According to PET-OMAD-S (machine-learned potential), Ba₂LaNbS₆ in C2/m, no. 12 (+0.8% biaxial strain in the (001) plane) has a ΔE vs. the undeformed cell of 0.450 meV per atom and a mean biaxial stress (tension positive) of 0.334 GPa.
According to HSEsol, a two-dimensional structure of InI (indium monoiodide) (+1.6% biaxial strain in its plane) has a computed direct gap Eg,dir of 2.580 eV.
At the SCAN level, GaB₂N₂P in P3m1, no. 156 shows a V/N of 9.7 A^3/atom.
According to SevenNet-l3i5 (machine-learned potential), Ba₃Hf₃Al₂As₂ in P-4m2, no. 115 (remark: without LO-TO splitting) has a highest phonon wavenumber at q = 0 (without LO–TO splitting) of 267 1/cm.
At the LDA level, rutile tungsten(IV) oxide shows a D(E) averaged from about 0.2 eV below to about 0.2 eV above EF of 0.301 states/eV per atom.
According to MACE-MPA-0 (machine-learned potential), Y2InGaO6 in P-6m2 (-1% uniaxial strain along [11-20]) has a V/N of 13.7 A^3/atom.
According to HSE06@PBE, BaPS₃ in P2₁/c, no. 14 has a computed direct gap Eg,dir of 4.218 eV. As measured, it has a band gap of 4.3 eV (powder, 295 K, UV-vis diffuse reflectance).
According to RPBE, MgZnO₂ in P-4m2, no. 115 (-1.2% biaxial strain in the (100) plane) has a V/N of 12.4 A^3/atom.
According to BLYP, SnSi₃ in R-3m, no. 166 has a V/N of 25.7 A^3/atom.
At the CHGNet 0.3.0 (machine-learned potential) level, La₂ScAlO₆ in P4/mmm, no. 123 (remark: without LO-TO splitting) shows a highest phonon wavenumber at q = 0 (without LO–TO splitting) of 773 1/cm.
According to r²SCAN, YFe5 in P6/mmm has a magnetic moment of 1.89 Bohr magnetons per atom.
At the PBE level, Ge3SSe2 in P-3m1 shows a V/N of 21.8 A^3/atom.
According to WC, CoPt₂Ni in P3m1, no. 156 (-1.5% biaxial strain in the (0001) plane) has a D(E) averaged from about 0.2 eV below to about 0.2 eV above EF of 1.149 states/eV per atom, an average vF of 3.312 10⁵ m/s, a DOS spin polarization near EF of -65.59 % and a maximum spin magnetic moment on a single atom of 1.948 μ_B.
At the PBE level, HfW₂TiO₈ in Cmm2, no. 35 (+0.75% biaxial strain in the (001) plane) shows a cell parameter a of 6.910 Å, a b of 6.930 Å, a length of lattice vector c of 5.884 Å, a D_calc of 8.510 g/cm^3, an avg. NN distance rNN of 1.995 Å and a shortest Ti–neighbor distance in the first coordination shell of 2.001 Å.
According to PBE+D3(BJ), Mo₄S₂Se₃Te₃ in Pm, no. 6 (-0.75% uniaxial strain along [100]) has a V/N of 20.8 A^3/atom.
According to GFN1-xTB (tight binding), AlB3P4 in P-43m (+1.5% uniaxial strain along [111]) has an electron band mass of 0.09 m_e.
According to r²SCAN, Hf₂SnSiO₈ in I-4m2, no. 119 (remark: doubtful: it includes the strain energy of another functional's geometry) has a formation energy of -3.05 eV atom⁻¹.
At the PBE level, Li₂MnF₆ (lithium hexafluoromanganate(IV)) in P-3m1, no. 164 shows a magnetic moment of 0.33 Bohr magnetons per atom.
According to PBEsol, Cd3MnS4 in Amm2 has a computed Eg of 0.35 eV.
At the PET-OMat-S (machine-learned potential) level, Pt5PdGe2Si in Amm2 (+1.5% uniaxial strain along [010]) shows a ΔE vs. the undeformed cell of 1.214 meV per atom and a longitudinal stress in uniaxial tension (+) or compression (−) of 1.602 GPa.
At the PBEsol level, RuAg in P4/mmm, no. 123 shows a V/N of 14.9 A^3/atom.
At the PBE0 level, Mg₃ZnO₄ in R-3m, no. 166 shows a computed direct gap Eg,dir of 6.215 eV.
According to SevenNet-0 (machine-learned potential), InGaAlP₃ in P3m1, no. 156 (started as P3m1 (form 2)) has a formation energy of -0.41 eV atom⁻¹.
At the PBEsol level, TaC (tantalum(IV) carbide) in P-6m2, no. 187 (on the lattice of WC) shows an avg. NN distance rNN of 2.193 Å and an average nearest-neighbor distance at the 6-coordinate Ta site of 2.193 Å.
According to PBE, Ba₂As₂O₅ in P2₁/c, no. 14 (remark: doubtful) has a hole effective mass mh* harmonically averaged over directions of 3.231 m_e.
At the PBEsol level, MgY₂Ge₂ in P4/mbm, no. 127 shows a cell parameter a of 7.201 Å, a length of lattice vector c of 4.189 Å, a D_calc of 5.311 g/cm^3, an avg. NN distance rNN of 2.742 Å, a shortest Mg–neighbor distance in the first coordination shell of 2.855 Å and a maximum first-shell Mg–neighbour separation r_max of 2.855 Å.
At the SCAN level, PbSi₃C₂Ge₂ in P3m1, no. 156 shows a D(E) averaged from about 0.2 eV below to about 0.2 eV above EF of 0.158 states/eV per atom.
At the HSE06 level, Pb₈S₇Se in P2/m, no. 10 (-1.5% biaxial strain in the (001) plane) shows a computed Eg of 0.64 eV.
At the MS2 level, a two-dimensional structure of InGaSSe (-1% biaxial strain in its plane) (remark: doubtful) shows a valence band maximum below the vacuum level of 5.83 eV.
At the PBEsol level, PtCuAl in P3m1, no. 156 shows a D(E) averaged from about 0.2 eV below to about 0.2 eV above EF of 0.454 states/eV per atom, an average vF of 6.851 10⁵ m/s, a VRH shear modulus G of 59.66 GPa, a Young's modulus E in the Hill approximation of 160.3 GPa, an elastic constant C11 of 239.1 GPa and an elastic constant C12 of 127.1 GPa.
At the PET-OMat-S (machine-learned potential) level, CsCl-type ruthenium monosilicide in Pm-3m, no. 221 (+3.6% shear strain between [001] and [110]) (remark: without LO-TO splitting) shows a highest phonon wavenumber at q = 0 (without LO–TO splitting) of 274 1/cm.
At the PBE level, Ti₃TaO₈ in P2/m, no. 10 (on the lattice of Ti3VO8) shows a computed Eg of 0.00 eV.